spinel trinickel tetrasulfide, +3% axial strain along [111] at fixed cross-section
functional: optB88-vdW
electronic DOS in a window of about ±0.4 eV centered on the Fermi energy: 0.633 states/eV per atom

ordered InP₀.₂₅As₀.₇₅ (space group I4̄2m, tetragonal)
functional: PBE
Hill-averaged shear modulus GH: 26.55 GPa
Hill-averaged Young's modulus: 67.88 GPa
c11: 74.40 GPa
c12: 39.27 GPa
c13: 39.47 GPa
c33: 74.38 GPa

Ba₂PbP₂ (space group Cmc2₁, orthorhombic)
functional: PET-OMat-S (machine-learned potential)
remark: without LO-TO splitting
ω_max(Γ): 249 1/cm

ordered Ge₀.₂₅Si₀.₇₅ (space group Cm, monoclinic), under uniaxial strain of +0.5% in the [100] direction
functional: PBEsol
remark: doubtful
electron effective mass: 0.27 m₀

ordered GaTe₀.₅Se₀.₅ (space group P6̄m2, hexagonal), under uniaxial strain of -0.8% in the [112̄0] direction
functional: SevenNet-0+D3(BJ) (machine-learned potential)
volume: 27.1 Å³ per atom

BaCrSb₂ (space group I4/mmm, tetragonal), under uniaxial strain of +1.2% in the [100] direction
functional: MACE-MPA-0 (machine-learned potential)
volume: 31.2 Å³ per atom

MgCdZn₂O₄ (space group Amm2, orthorhombic), +1.2% (001) biaxial strain
functional: PBE
remark: without LO-TO splitting
ω_max(Γ): 546 1/cm

Nb₂O₅ (niobia) (space group Cmmm, orthorhombic)
functional: PET-OMAD-S (machine-learned potential)
volume: 13.8 Å³ per atom
measured: Nb2O5 (C2/c): volume 11.91 Å³/atom (diffraction)